Simulation summary

1. TiTaSb in I4/mmm, +3.6% shear strain between [001] and [110]: HSE06 (remark: without LO-TO splitting) highest zone-center phonon 253 cm⁻¹
2. InGa5P3As3 in P3m1: PBEsol (remark: without LO-TO splitting) highest zone-center phonon 365 cm⁻¹
3. N₅Nb₄ in I4/m, tetragonal, (001) in-plane biaxial strain of -0.8%: r2SCAN (remark: without LO-TO splitting) highest zone-center phonon 672 cm⁻¹
4. alpha-cristobalite germanium(IV) oxide in P4₁2₁2, tetragonal, +3% biaxial strain in (110), no Poisson relaxation: r2SCAN+D3(BJ)-ATM (remark: without LO-TO splitting) highest zone-center phonon 953 cm⁻¹; vs experiment: unstrained GeO2 (rutile, P42/mnm): highest zone-centre phonon = 870 cm⁻¹ (single crystal, nonpolarized backscattering Raman)